Calculated properties

Crystal  Space group  System  measured  Method  Remark  Result
Br6 Ce1 La1  P$\bar{6}$, No. 174  uniaxially strained by +3% along [0001]  -  PBE  -  length of lattice vector a 8.060 Å; c-axis lattice parameter 4.543 Å; theoretical density 4.928 g/cm^3; nearest-neighbor distance averaged over all atoms 3.107 Å; minimum first-shell distance around La 3.114 Å; longest center-to-vertex distance in the La coordination polyhedron 3.195 Å
Na2 O4 Sn1 Sr1  P$\bar{6}$m2, No. 187  uniaxially strained by +1.6% along [0001]  -  PBE  -  length of lattice vector a 4.028 Å; c-axis lattice parameter 9.521 Å; theoretical density 3.926 g/cm^3; nearest-neighbor distance averaged over all atoms 2.196 Å; minimum first-shell distance around Sn 1.961 Å; longest center-to-vertex distance in the Sn coordination polyhedron 1.961 Å
Mn3TeO6  R-3  +2% biaxial strain in the (0001) plane  unstrained Mn3TeO6 (Mg3TeO6 type, R-3): density = 5.31 g/cm³ (X-ray density); unstrained Mn3TeO6 (R-3): a = 8.852, c = 10.65 Å (5 K, neutron powder diffraction)  PBE  not the ground state  length of lattice vector a 9.118 Å; c-axis lattice parameter 10.62 Å; theoretical density 5.064 g/cm^3; nearest-neighbor distance averaged over all atoms 2.013 Å; minimum first-shell distance around O 1.977 Å; longest center-to-vertex distance in the O coordination polyhedron 2.284 Å
beta-quartz GeO$_{2}$  -  external pressure of 12 GPa  GeO2 (rutile, P42/mnm) at ambient pressure: density = 6.286 g/cm³ (293 K, X-ray)  PBEsol  -  length of lattice vector a 4.895 Å; theoretical density 4.071 g/cm^3; ΔV/V -13.40 %
NbSSe  -  sheet  -  PBEsol  -  length of lattice vector a 3.359 Å; nearest-neighbor distance averaged over all atoms 2.498 Å; thickness between the outermost atoms 3.221 Å; minimum first-shell distance around Nb 2.450 Å; longest center-to-vertex distance in the Nb coordination polyhedron 2.595 Å
Se4 Sn1 V1  P$\bar{3}$m1, No. 164  uniaxially strained by +1.5% along [11$\bar{2}$0]  -  PBE+D3(BJ)  -  length of lattice vector a 3.648 Å; c-axis lattice parameter 11.59 Å; theoretical density 5.980 g/cm^3; nearest-neighbor distance averaged over all atoms 2.607 Å; minimum first-shell distance around Sn 2.679 Å; longest center-to-vertex distance in the Sn coordination polyhedron 2.689 Å
O10 Sr4 Ti1 V2  I4/mmm, No. 139  -  -  PBE+U  -  length of lattice vector a 3.968 Å; c-axis lattice parameter 27.81 Å
Co1 Ge1 Pt1 Si1  P2$_{1}$, No. 4  uniaxially strained by +1.2% along [100]  -  PBE  -  length of lattice vector a 4.937 Å; unit-cell edge length b 4.576 Å; c-axis lattice parameter 4.991 Å; theoretical density 10.63 g/cm^3; nearest-neighbor distance averaged over all atoms 2.389 Å; minimum first-shell distance around Pt 2.377 Å
Cr1 Cu1 Te4 Ti1  Ima2, No. 46  -  -  PBEsol  -  length of lattice vector a 8.047 Å; unit-cell edge length b 11.11 Å; c-axis lattice parameter 7.648 Å; theoretical density 6.547 g/cm^3; nearest-neighbor distance averaged over all atoms 2.554 Å
La2 Lu1 O6 Y1  Pm, No. 6  (100)-plane biaxial strain: -1.6%  -  PBE  -  length of lattice vector a 6.065 Å; unit-cell edge length b 3.723 Å; c-axis lattice parameter 6.545 Å; theoretical density 7.164 g/cm^3; nearest-neighbor distance averaged over all atoms 2.261 Å; minimum first-shell distance around Lu 2.175 Å
zinc-blende GaN  F$\bar{4}$3m, No. 216  uniaxially strained by +0.75% along [111]  unstrained GaN (cubic (c-GaN), F-43m): a = 4.511 Å (300 K); unstrained GaN (zincblende, F-43m): density = 6.095 g/cm³  PBE  -  length of lattice vector a 4.557 Å; theoretical density 5.878 g/cm^3; nearest-neighbor distance averaged over all atoms 1.971 Å; minimum first-shell distance around Ga 1.971 Å; longest center-to-vertex distance in the Ga coordination polyhedron 1.979 Å; mean lateral strain ε$_{lat}$ -0.124 %
B2 Fe2 Ga1  P6$_{3}$/mmc, No. 194  -  -  PBE  -  length of lattice vector a 2.780 Å; c-axis lattice parameter 14.68 Å